Simulation summary

* In₃GaSe₃S (P3m1, no. 156), under 8 GPa: HSE06@PBE computed energy band gap 1.3 eV
* BaHfO2S (P4/mmm): GW (G0W0 from PBE) computed energy band gap 3.1 eV
* Mg₄TeO₇ (F4̄3m, no. 216): PBE0@PBE computed energy band gap 3.2 eV
* Na₄MgTe₂Cl₂ (I4/mmm, no. 139), uniaxial strain ∥ [110]: -2.25%: LDA computed energy band gap 0.4 eV
* monoclinic NiP₂ (C2/c, no. 15): r2SCAN computed energy band gap 0.5 eV; vs expt.: optical gap = 0.73 eV (300 K, direct)
* BaSrF₂Cl₂ (Imma, no. 74), uniaxial strain ∥ [001]: -0.75%: PBE+D3 computed energy band gap 5.7 eV
* MgAgCd₂ intermetallic (Fm3̄m, no. 225): PBE computed energy band gap 0.0 eV
* KSrVO₄ (potassium strontium vanadium oxide) (Pnma, no. 62), ε_biax = -1.5% in the (100) plane: rSCAN computed energy band gap 4.1 eV
* cubic SrSnO₃ (Pm3̄m, no. 221), under 5 GPa: RPBE computed energy band gap 0.7 eV; vs expt.: SrSnO3 (Pnma) at ambient pressure: band gap = 3.93 eV
* delafossite LaCuO₂, ε_biax = -0.75% in the (0001) plane: HSE06+D3(BJ) computed energy band gap 4.0 eV
* HfSiO4 (P-421m): HSE06 computed energy band gap 4.9 eV; vs expt.: HfSiO4 (amorphous): band gap = 6.0 eV
* Mn6GaSn (P-6m2), spins ferromagnetic: PBEsol computed energy band gap 0.0 eV
* ScAlN2 (C2/m), +1.6% biaxial strain in the (010) plane: PBE computed energy band gap 0.8 eV
* Li₈Se₃O (Pm3̄m, no. 221), keeping the Li₈S₃O lattice: HSE06@PBE computed energy band gap 3.4 eV
* Ni₆MgAlC₂ (nickel magnesium aluminum carbide) (P4/mmm, no. 123), under 5 GPa: PBE computed energy band gap 0.0 eV
* α-PbO2-type SnO2 (Pbcn): r2SCAN computed energy band gap 2.1 eV; vs expt.: SnO2 (Pbcn): band gap = 3.74 eV (film, optical transmission)
* In₂GaAlO₆ (indium gallium aluminum oxide) (P6̄m2, no. 187), (0001)-plane biaxial strain: -2.25%, cell clamped out of plane: GW (G0W0 from PBE) computed energy band gap 4.0 eV
* Hf₃S₄Se₂ (P3̄m1, no. 164), ε_biax = +2% in the (0001) plane: GW (G0W0 from PBE) computed energy band gap 1.2 eV
* BaMoS3 (P63/mmc): LDA computed energy band gap 0.0 eV
* MgGeTe₃ (Pm, no. 6): PBE0 (remark: doubtful: the step to a band edge, which was taken from another method's bands, may not hold here) computed energy band gap 1.4 eV
* SiWO₅ (I4mm, no. 107): HSE03 computed energy band gap 2.8 eV
* VWO₅ (vanadium tungsten oxide) (I4mm, no. 107), under 7.5 GPa: r2SCAN computed energy band gap 0.0 eV
* K₆ZnSe₄ (potassium zinc selenide) (P6₃mc, no. 186), under 0.5 GPa: PBE computed energy band gap 1.7 eV
* InGaN₂ (indium gallium nitride) (Cm, no. 8), uniaxial strain ∥ [100]: -1.5%: HSE06@PBE computed energy band gap 1.3 eV; vs expt.: In0.5Ga0.5N (alloy, wurtzite, P63mc): band gap = 1.75 eV (film, 295 K, optical absorption)
* Ga2PSb (P-4m2), on the lattice of Ga2PAs: r2SCAN0 computed energy band gap 1.8 eV
* Pb₂ZrTiO₆ (lead zirconium titanium oxide) (P4mm, no. 99): GW (G0W0 from PBEsol) computed energy band gap 3.0 eV
* Mg₂STe (P3m1, no. 156), ε_biax = +1% in the (112̄0) plane: PBE0@PBE computed energy band gap 2.9 eV
* Hf₃SiO₈ (Immm, no. 71): HSE06@PBE computed energy band gap 4.6 eV
* MgHf₂O₅ (magnesium hafnium oxide) (Cmcm, no. 63), -2.4% [010] uniaxial strain, lateral dimensions fixed: PBE0@PBE computed energy band gap 7.5 eV
* marcasite FeTe₂, uniaxial strain ∥ [010]: -1%: PBEsol computed energy band gap 0.0 eV; vs expt.: unstrained FeTe2 (Pnnm): band gap = 0.35 eV (electrical transport)
* In₂GaPAs₂ (P4̄m2, no. 115), (001)-plane biaxial strain: +2%, cell clamped out of plane: r2SCAN computed energy band gap 0.3 eV
* B4 MgO, shear strain of +1.12% between the [11̄00] and [112̄0] directions: GLLB-SC computed energy band gap 6.9 eV; vs expt.: unstrained MgO (magnesia, Fm-3m): band gap = 7.8 eV